* AlB2-type CrB2 [P6/mmm]: DFT (LDA) energy of formation -0.38 eV per atom [experiment: formation enthalpy -31 kcal/mol (C32, hexagonal)]
* rock-salt ZrC: BLYP energy of formation -0.85 eV per atom [experiment: formation enthalpy -184.6 kJ/mol (fcc, 298 K)]
* orthorhombic PdS2: DFT (LDA) energy of formation -0.37 eV per atom [experiment: formation enthalpy -78.21 kJ/mol (298 K, experimental value quoted from the compilation of Kubaschewski et al.)]
* calcite-type FeBO3 [R-3c, no. 167]: r2SCAN+U energy of formation -2.19 eV per atom
* tetragonal Na3WO4Cl [P4/nmm, no. 129]: r2SCANh energy of formation -2.27 eV per atom
* xenotime YPO4 [I41/amd]: revPBE energy of formation -2.85 eV per atom
* orthorhombic CoGa2O4 [Imma, no. 74]: revTPSS energy of formation -1.57 eV per atom
* orthorhombic GdSi [Pnma, no. 62]: BLYP energy of formation -0.66 eV per atom
* cubic Y3Sc2Al3O12 [Ia-3d, no. 230]: rVV10 energy of formation -3.63 eV per atom
* Heusler LiPd2Ge: RPBE energy of formation -0.58 eV per atom
* β-SrCN2 [R-3m]: r2SCAN-L energy of formation -0.93 eV per atom [experiment: SrCN2 (phase not stated): formation enthalpy -72.5 kcal/mol (298 K)]
* olivine Mg2SiO4: DFT-PBEsol energy of formation -2.89 eV per atom [experiment: formation enthalpy -2174.4 kJ/mol (forsterite, 298 K, assessed for consistency with phase equilibria)]
* FeB-type YPt [Pnma, no. 62]: revTPSS energy of formation -1.16 eV per atom [experiment: formation enthalpy -208 kJ/mol (powder, direct synthesis calorimetry at 1473 K)]
* IrSe2 [Pnma]: AM05 energy of formation -0.34 eV per atom
* orthorhombic YAu3 [Pmmn, no. 59]: PBE+D3 energy of formation -0.73 eV per atom
* beta-MgMoO4: vdW-DF2 energy of formation -2.70 eV per atom [experiment: formation enthalpy -329.9 kcal/mol (298 K)]
* perovskite KNiF3 [Pm-3m, no. 221]: vdW-DF3-opt2 energy of formation -2.34 eV per atom
* L12 ScAl3: revPBE+D3 energy of formation -0.49 eV per atom [experiment: formation enthalpy -174 kJ/mol (L12 ordered cubic, 300 K)]
* L21 Ni2VGa: r2SCAN+rVV10 energy of formation -0.31 eV per atom
* orthorhombic FeOCl [Pmmn, no. 59]: r2SCAN+U+rVV10 energy of formation -1.42 eV per atom [experiment: formation enthalpy -414.2 kJ/mol (powder, 298 K, calorimetry)]
* tetragonal RbH2PO4: BEEF-vdW energy of formation -1.78 eV per atom [experiment: formation enthalpy -1569.7 kJ/mol (298 K)]
* chrysoberyl (BeAl2O4): DFT-PBE energy of formation -2.93 eV per atom [experiment: formation enthalpy -2300.8 kJ/mol (chrysoberyl, 298.15 K)]
* thortveitite-type Mn2P2O7: r2SCAN+D3 (remark: D3 may have made this false) energy of formation -2.38 eV per atom
* tetragonal CsInCl3 [I4/m, no. 87]: RPBE energy of formation -1.46 eV per atom
* tetragonal PbTiO3 [P4mm, no. 99]: DFT (LDA) energy of formation -2.62 eV per atom [experiment: formation enthalpy -1198.7 kJ/mol (macedonite, 298.15 K)]
* orthorhombic Ag2Nb(S2)(P2S6) [Pnma, no. 62]: rVV10 energy of formation -0.40 eV per atom
* cubic PrPt2 [Fd-3m, no. 227]: r2SCAN-L energy of formation -1.05 eV per atom
* monoclinic KOH [P21/c, no. 14]: revPBE energy of formation -1.23 eV per atom [experiment: KOH (P21/m): formation enthalpy -424.7 kJ/mol (298 K)]
* rutile FeF2: r2SCAN+D3 (remark: D3 may have made this false) energy of formation -2.39 eV per atom [experiment: formation enthalpy -168.7 kcal/mol (298 K)]
* wurtzite-stannite Li2CdGeS4: r2SCANh energy of formation -1.03 eV per atom
* fluorite-type HgF2: vdW-DF-cx energy of formation -1.42 eV per atom [experiment: formation enthalpy -405 kJ/mol, or -1.4 eV/atom (298 K)]
* orthorhombic Fe3Al2Si4 [Cmcm, no. 63]: BLYP energy of formation -0.23 eV per atom